Simulation summary

Crystal, Symmetry, System, Functional, Remark, Result, expt.
manganese sulfide (MnS), No. 194, -, WC, doubtful, density of states within about 0.2 eV of the Fermi energy 0.080 states/eV per atom, -
Ta2NbW3 intermetallic, No. 65, -1% biaxial strain parallel to (001), PBE, -, density of states within about 0.2 eV of the Fermi energy 0.737 states/eV per atom, -
CNNb2, No. 123, "[001], [110] shear strain component = +1.5%", r2SCAN, doubtful: the differences between the cells may be largely numerical noise or rounding, density of states within about 0.2 eV of the Fermi energy 0.433 states/eV per atom, -
L12 Fe3Pt, -, -2% [001] uniaxial strain, PBEsol, -, density of states within about 0.2 eV of the Fermi energy 1.149 states/eV per atom; near-E_F spin polarization -38.46 %; largest local spin magnetic moment μ_spin 2.550 Bohr magnetons; strain energy 1.058 meV atom⁻¹; uniaxial tensile stress (negative in compression) -1.232 GPa, unstrained Fe3Pt (Pm-3m): ordered moment 2.7 μB (for Fe)
B2 NiGa, Pm-3m, -, r2SCAN, -, density of states within about 0.2 eV of the Fermi energy 0.410 states/eV per atom; mean magnitude of the group velocity on the Fermi surface 7.598 10⁵ m/s, -
GeSi3TaTi, No. 5, -, MS2, -, density of states within about 0.2 eV of the Fermi energy 0.249 states/eV per atom, -
nickel disilicide (NiSi2), No. 164, -, RPBE, -, density of states within about 0.2 eV of the Fermi energy 0.290 states/eV per atom; mean magnitude of the group velocity on the Fermi surface 9.711 10⁵ m/s, -
CNNbTa, No. 156, "(0001) plane strained biaxially by +2.4%, remaining dimensions unchanged", PBE, -, density of states within about 0.2 eV of the Fermi energy 0.670 states/eV per atom; strain energy 18.81 meV atom⁻¹; average in-plane stress (tensile positive) 9.149 GPa, -